DFT results

Fe2Co [Fmmm], (100) surface, 4.2 Å film by DFT (PBEsol) -> magnetic moment 2.5 μB per atom
CoNiAl2 [P4/mmm], (110) surface, 6.1 Å film by DFT (PBE) -> magnetic moment 0.1 μB per atom
1T-chromium ditelluride, freestanding sheet, 3 layers by DFT (PBEsol) -> magnetic moment 0.8 μB per atom
CuAl2-type chromium diantimonide, (101) surface, 10.6 Å film by r2SCAN meta-GGA -> magnetic moment 1.0 μB per atom
Ba2Mn2OSe2F2 [I4/mmm], (100) surface, 6.4 Å film by DFT (PBEsol) -> magnetic moment 0.9 μB per atom
VSe2 [P-3m1], sheet, 2 layers by DFT-LDA (remark: not the ground state) -> magnetic moment 0.0 μB per atom
ThCr2Si2-type SrCo2P2 [I4/mmm], (101) surface, 3.5 Å film by DFT (PBEsol) -> magnetic moment 0.3 μB per atom
tetragonal barium iron arsenide [I4/mmm], (100) surface, 5.9 Å film by DFT (PBEsol) -> magnetic moment 0.7 μB per atom
Ge2MoCrTe6 [R3], freestanding sheet, 2 layers by PBE+D3(BJ) -> magnetic moment 0.6 μB per atom
alpha′-CoFe by DFT (PBE) -> magnetic moment 2.2 μB per atom; vs experiment: saturation moment per atom 2.5 μB (ordered CsCl type, 298 K, atomically ordered, approximate value)
CrPI [R3m], sheet, 1 layer by rev-vdW-DF2 -> magnetic moment 0.7 μB per atom
rutile vanadium(IV) oxide, (100) surface, 9.1 Å film by r2SCAN meta-GGA -> magnetic moment 0.3 μB per atom
MnVInB2 [C2/m] by DFT (PBEsol) -> magnetic moment 0.1 μB per atom
CoAgCu [I4mm] by DFT-LDA -> magnetic moment 0.5 μB per atom
Fe4Co [I4/mmm], (001) surface, 14.1 Å film by DFT (PBEsol) -> magnetic moment 2.4 μB per atom
MnFeB2, (100) film, about 7 Å thick (on the ordered crystal's own axes), with Ru for the outermost Fe by DFT (PBE) -> magnetic moment 0.8 μB per atom
BaCr2As2 [I4/mmm], (101) surface, 11.5 Å film by DFT (PBE) (remark: not the ground state) -> magnetic moment 1.1 μB per atom
Ru2CoNi [Pmmm], (110) surface, 6.3 Å film by r2SCAN meta-GGA (remark: doubtful) -> magnetic moment 0.4 μB per atom
L10 MnGa [P4/mmm] by PW91 -> magnetic moment 1.2 μB per atom
TiVO4 [I-4m2], (100) surface, 3.8 Å film by DFT (PBE) -> magnetic moment 0.1 μB per atom
Fe3Ni2 [Immm] by vdW-DF-cx -> magnetic moment 1.8 μB per atom; vs experiment: Fe0.6Ni0.4 (alloy, Fm-3m): saturation moment per atom 1.8 μB (experimental value quoted from Swartzendruber et al.)
MnCoPdNi [Pmm2], (110) surface, 4.2 Å film by revPBE -> magnetic moment 1.7 μB per atom
CoCu2 [I4/mmm], (110) surface, 3.5 Å film by DFT (PBEsol) -> magnetic moment 0.6 μB per atom
Fe2CoNi [P4/mmm] by DFT-LDA -> magnetic moment 1.9 μB per atom
Heusler MnCo2Si [Fm-3m], (110) surface, 5.8 Å film by DFT (PBE) -> magnetic moment 1.0 μB per atom
Fe3Co, film with its surfaces parallel to the (010) planes, about 8 Å thick ({110} on the underlying cubic axes), with Cu for the outermost Co by r2SCAN meta-GGA -> magnetic moment 2.3 μB per atom
hcp Ni [P63/mmc], (10-10) surface, 17.2 Å film by DFT (PBE) -> magnetic moment 0.7 μB per atom
MoCoSi [F-43m] by DFT (PBE) -> magnetic moment 0.3 μB per atom
FeNiB2 [Amm2], (010) surface, 7.1 Å film by DFT (PBEsol) -> magnetic moment 0.3 μB per atom
VCo2Si [Fm-3m], (110) surface, 8.0 Å film by PW91 -> magnetic moment 0.3 μB per atom
MnNi2, film with its surfaces parallel to the (110) planes, about 8 Å thick, with Fe for the outermost Ni by DFT (PBE) -> magnetic moment 2.4 μB per atom
HfVS4 [P2/m], freestanding sheet, 1 layer by DFT (PBE) -> magnetic moment 0.2 μB per atom